Computed values

When delafossite copper scandium oxide (space group No. 166) is calculated with PBEsol+U, the shear modulus (Hill average) is 44.56 GPa, the Young's modulus (Hill average) is 121.2 GPa, the elastic constant C11 is 218.6 GPa, the elastic constant C12 is 71.14 GPa and the elastic constant C13 is 99.54 GPa. We ran HSE06+BSE on RbTeO₄F (space group No. 2) and found that its binding energy of the lowest direct exciton is 4.071 eV and its energy of the lowest bright exciton is 2.412 eV. When copper gallium oxide (CuGaO₂) (space group No. 5) is calculated with MACE-MPA-0 (machine-learned potential) (remark: doubtful: a label or description may not fit the structure that was computed), the volume is 12.2 Å³ per atom. Experiment gives CuGaO2 (R-3m) a volume of 11.32 Å³/atom (diffraction). We ran HSE06 on Ca2FeCuO4 (space group C2/m) (at 4.5 GPa) (remark: doubtful) and found that its theoretical band gap is 1.35 eV.